Simulation summary

compound	space group	system	functional	calculated energy gap [eV]	observed
LiHg2AlSe4	I-4	-	LC-ωPBE+SOC	6.14	-
KRhSe$_2$	R-3m	-	RS-DDH	1.53	-
CuTa$_2$Sb$_3$	P-4m2	on the lattice of CuZr2Sb3	DFT (PBEsol)	0.00	-
Ti$_3$Sn	Pm-3m	+1% uniaxial strain along [111], other dimensions held	r2SCAN meta-GGA	0.00	-
LaMnNbO6	P312	-	HSE06 hybrid DFT	4.01	-
Ti$_2$RhPtSi$_2$	P-6m2	on the lattice of Ti2RhPtGa2	HSE06 hybrid DFT	0.00	-
LuCoC2	Amm2	+1.5% shear strain between [001] and [010]	SCAN+rVV10	0.00	unstrained LuCoC2 (Amm2): band gap = 0 eV (a metal, no gap)
La$_6$Al$_2$O	Fm-3m	-0.75% uniaxial strain along [110]	HSE06 hybrid DFT	0.00	-
Cs$_2$CaI$_4$	I4/mmm	+1.6% biaxial strain in the (001) plane, other dimensions held	DD-r2SCANH	6.24	-
RhAsSe	P2$_1$3	-1.5% biaxial strain in the (111) plane	DFT-LDA	0.77	-
Ca2Sb2O7	C2/m	-	HSE06 hybrid DFT	4.29	Ca2Sb2O7 (orthorhombic, Imma): band gap = 4.5 eV (powder, UV-vis diffuse reflectance)
In3P2	R-3m	-	HSE06 hybrid DFT	0.00	-
InHOSe	P2$_1$/m	-	DFT-LDA	0.64	-
CuAu-I-type IrMn	-	+5.4% shear strain between [110] and [001]	HSE06 hybrid DFT	0.00	-
HgP$_2$	Pna2$_1$	+1.5% uniaxial strain along [001], other dimensions held	DFT (PBEsol)	1.13	-
CdGa$_2$O$_4$	P-42m	+1.2% biaxial strain in the (001) plane	HSE06 hybrid DFT	3.11	unstrained CdGa2O4 (Fd-3m): band gap = 3.5 eV (powder, diffuse reflectance)